| Compound | Symmetry | System | Theory | Remark | Result | experiment |
|---|---|---|---|---|---|---|
| rock-salt SnP | Fm-3m | +4.5% strain along the [001] axis, no transverse cell relaxation | PET-MAD-S 1.6 (machine-learned potential) | - | lowest optical phonon frequency at Γ (imaginary shown as negative) -155.4 cm⁻¹ | - |
| MnFePtNi5 | Immm | - | PBEsol | - | ΔEf -0.13 eV/atom | - |
| ordered Y5Ge1.5Si1.5 | P-62m | - | rev-vdW-DF2 | - | density of states N(E) averaged over approximately EF ± 0.4 eV 0.648 states/eV per atom | - |
| La4P2Te3 | P-6m2 | - | PBEsol | - | ΔEf -0.94 eV/atom | - |
| Fe2O3 | R-3c | -3% (0001) biaxial strain | PBEsol | - | out-of-plane strain normal to (0001) 3.719 % | - |
| MnNiS2 | R3m | - | LDA | not the ground state | density of states N(E) averaged over approximately EF ± 0.2 eV 0.782 states/eV per atom; ⟨vF⟩ 2.490 10⁵ m/s; near-EF spin polarization 4.94 %; highest spin moment of any atom 1.859 μ_B | - |
| Ru2Rh | C2/c | - | PW91 | - | density of states N(E) averaged over approximately EF ± 0.2 eV 0.893 states/eV per atom | - |
| MoReS3Se | P3m1 | +3.6% biaxial strain in the (0001) plane, other dimensions held | PBE | - | highest spin moment of any atom 0.499 μ_B | - |
| chalcopyrite AgGaSe2 | - | -3.6% (001) biaxial strain | LDA | without LO-TO splitting | highest-frequency Γ mode without LO–TO splitting 256 cm⁻¹ | unstrained AgGaSe2 (I-42d): highest zone-centre phonon 252.1 cm⁻¹ (polarised infrared spectroscopy) |
| AlYO3 | P3m1 | - | LDA | without LO-TO splitting | highest-frequency Γ mode without LO–TO splitting 737 cm⁻¹ | - |
| PbZnS2 | R3m | - | PET-OMat-S (machine-learned potential) | - | elastic modulus C11 63.93 GPa; elastic modulus C12 29.84 GPa; elastic modulus C13 19.37 GPa; elastic modulus C33 46.01 GPa; elastic modulus C44 -12.15 GPa | - |
| SnSi2O6 | C222 | - | PBEsol | - | atomic volume 16.3 Å³/atom | - |